{"formula": "orthorhombic Ni2Si", "xc": "rev-vdW-DF2", "energy of formation [eV/atom]": -0.54, "expt.": "formation enthalpy -132 kJ/mol (anti-PbCl2 type, low-temperature form, 298 K)"}
{"formula": "CuFeS2", "sg": "I-42d", "xc": "RPBE", "energy of formation [eV/atom]": -0.34, "expt.": "formation enthalpy -190.4 kJ/mol, or -0.4933 eV/atom (tetragonal, 298 K)"}
{"formula": "KAg2PS4", "sg": "I-42m", "xc": "r2SCAN+rVV10", "energy of formation [eV/atom]": -0.59}
{"formula": "CsCl-type NiAl", "xc": "r2SCANh", "energy of formation [eV/atom]": -0.71, "expt.": "formation enthalpy -120 kJ/mol (give or take 0.041, by oxide melt solution calorimetry)"}
{"formula": "Sr3Cu2Sc2O5S2", "sg": "I4/mmm", "xc": "RPBE", "energy of formation [eV/atom]": -2.26}
{"formula": "TiNi austenite", "xc": "r2SCAN-L", "energy of formation [eV/atom]": -0.33, "expt.": "formation enthalpy -62.19 kJ/mol (solution calorimetry in liquid Al)"}
{"formula": "beta-SrCN2", "sg": "R-3m", "xc": "vdW-DF2", "energy of formation [eV/atom]": -1.01, "expt.": "SrCN2 (phase not stated): formation enthalpy -72.5 kcal/mol (298 K)"}
{"formula": "PdH", "sg": "Fm-3m", "xc": "HSEsol", "energy of formation [eV/atom]": -0.20}